Computed values

Q: What does DFT (PBEsol) give for rhombohedral sodium azide (+1% uniaxial strain along [0001])?
A: The reciprocal of the direction-averaged inverse hole effective mass is 2.255 m0, the strain energy per atom is 0.351 meV per atom and the σ (uniaxial, tension positive) is 0.784 GPa.

Task: estimate the rev-vdW-DF2 result for cubic ReO3 (Pm-3m).
Answer: average electron speed at the Fermi level 8.357 10⁵ m/s, intraband plasma frequency ωp (isotropic average) 5.604 eV and mean ρ0 × λ over crystal directions 13.31 10⁻¹⁶ Ω m²
Experimentally, ReO3 (Pm-3m) has a plasma energy of 5.5 eV (by Drude analysis of optical data, on a bulk sample).

Q: What does MACE-MPA-0 (machine-learned potential) give for RuIrGeTi (P4mm) (remark: doubtful: the cell is unstable against strain in DFT)?
A: The B0 is 227 GPa.

Q: What does DFT (PBEsol) give for face-centered cubic aluminum (at 3 GPa)?
A: The calculated band-gap energy is 0.00 eV.
In experiments on Al (Fm-3m) at ambient pressure, the band gap is 0 eV (a metal, no gap).